DFT results

HSE predicts that NaGeBr3 (space group R-3) has a calculated minimum direct energy gap of 3.97 eV.
HSE predicts that AgCa₂LiAs₂ (space group Pmc2₁, No. 26) has a calculated minimum direct energy gap of 1.26 eV.
HSE06+D3 gives scheelite-type calcium selenate a calculated minimum direct energy gap of 6.09 eV, a ρ_calc of 4.19 g/cm^3 and an E_compound − E_competing phases of -113 meV per atom. Experimentally, CaSeO4 (I41/a) has a density of 3.93 g/cm³ (tetragonal).
HSE gives Bi₃CsSe₅ (space group Pnma, No. 62) a calculated minimum direct energy gap of 1.66 eV.
r²SCAN gives Ga₂ZnGeN₄ (space group I-42m, No. 121) a calculated minimum direct energy gap of 2.09 eV. Experiment gives Ga2ZnGeN4 (alloy, P63mc) a band gap of 3.02 eV.
HSE predicts that 3R-copper aluminum oxide has a calculated minimum direct energy gap of 4.00 eV.
r²SCAN gives chalcopyrite cadmium silicon phosphide a calculated minimum direct energy gap of 1.60 eV. In experiments on it, the smallest direct gap is 2.71 eV (chalcopyrite, 90 K, thermoreflectance).
HSE gives Ba₂SnB₂O₆ (space group C2/m, No. 12) a calculated minimum direct energy gap of 3.37 eV.